Calculations on the (10-10) surface of CsC8 in P6/mmm (4.3 Å film) with PET-OMat-S (machine-learned potential) yield a surface energy of 1.87 J/m².
Calculations on AlInN2 in P-4m2, tetragonal with GGA-PBE yield a highest zone-centre vibration of the computed cell of 631.9 cm⁻¹.
Calculations on TaNbO5(010) in P2_1/m, monoclinic (9.6 Å film) with GGA-PBEsol yield an electron affinity of 4.09 eV.
Calculations on Al2GeSiO7(010) in Cm, monoclinic (3.9 Å film) with GGA-PBEsol yield an electron affinity of 4.53 eV.
Calculations on a sheet of alpha-vanadium pentoxide in Pmmn, orthorhombic (1 layer) with SevenNet-0+D3(BJ) (machine-learned potential) yield a cleavage energy of 0.42 J/m².
With GGA-PBEsol, we obtain for F substituting for O in CsO2 in I4/mmm (under -2% of biaxial strain in the (001) plane, 1 in 16) a density of states within about 0.4 eV of the Fermi level of 1.270 states/eV per atom.
Calculations on Ga2PAs(11-20) in P3m1, trigonal (5.9 Å film) with GGA-PBE yield an ionization energy of 5.44 eV.
Calculations on In2AgAu5O4 in Pm, monoclinic with GGA-PBE yield a volume of 20.1 Å³ per atom.
With GGA-PBEsol, we obtain for SiGeO4(010) in Cmmm, orthorhombic (6.2 Å film) an ionization energy of 8.01 eV.
With GGA-PBE, we obtain for the (001) surface of Al2Si2O7 in C2/c (13.2 Å film) an ionization energy of 6.85 eV.
Calculations on neutral antisite Sb on the Te sublattice (site 1 of 4) in BiSb3Se2Te4 in Cm, monoclinic (30-atom cell) with PBE+D3(BJ) yield a mean outward shift of the defect site's first shell of neighbours of -0.104 Å and a largest shift of a host atom of 0.120 Å.
Calculations on the (11-20) surface of TiAl in P-6m2 (8.5 Å film) with GGA-PBE yield a density of states within about 0.2 eV of the Fermi level of 0.901 states/eV per atom.
Calculations on ZrVH4 in R-3m, rhombohedral with GGA-PBE yield a density of states within about 0.4 eV of the Fermi level of 0.461 states/eV per atom and a spin polarisation near the Fermi level of 8.47 %.
With GGA-PBEsol, we obtain for MnCo3 in R-3m, rhombohedral a volume of 10.9 Å³ per atom.
Experiment gives TiCoO3 (R-3) a volume of 10.31 Å³/atom (diffraction). Calculations on TiCoO3 in R-3, rhombohedral with GGA-PBE yield a volume of 10.4 Å³ per atom.
With BLYP, we obtain for Li-site Ni (site 1 of 2) in Li2TaNbO6 in R3, rhombohedral (1 in 8) a net spin moment of the cell of 1.001 μB and a largest spin moment on one atom of 1.171 μB.
With GGA-PBE, we obtain for Ga2Al2SiO8 in Cm a hole mass (harmonic mean over directions) of 3.698 m_e.
With r²SCAN, we obtain for BaSrBi3Sb3 in P-4m2, tetragonal a density of states within about 0.4 eV of the Fermi level of 0.551 states/eV per atom.
Calculations on a neutral Al vacancy (next to 1 As and 3 Bi) in GaAl3As3Bi in R3m (32-atom cell) with HSE yield a computed gap between filled and empty levels of 0.000 eV.
Calculations on the (100) surface of Ga2AlAs3 in Imm2 (8.1 Å film) with rSCAN yield an electron affinity of 4.05 eV.
With r²SCAN, we obtain for Cd substituting for Ga (site 1 of 4) in Ga4Al2N3P3 in P3m1 (1 in 12) (remark: doubtful) a net spin moment of the cell of 0.036 μB and a largest spin moment on one atom of 0.006 μB.
With rev-vdW-DF2, we obtain for H4CdZnO4 in P2/m, monoclinic a hole mass (harmonic mean over directions) of 1.237 m_e.
Calculations on ZnMnTe2 in P312, trigonal with SevenNet-l3i5 (machine-learned potential) (remark: not the ground state) yield a shear modulus (Hill average) of 9.48 GPa, a Young's modulus (Hill average) of 26.55 GPa, an elastic constant C11 of 63.86 GPa, an elastic constant C12 of 41.81 GPa, an elastic constant C13 of 32.93 GPa and an elastic constant C33 of 60.04 GPa.
With r²SCAN, we obtain for a (100) film of TaAsP (about 12 Å thick (on the ordered crystal's own axes), with Bi for the outermost As) a work function of 4.53 eV.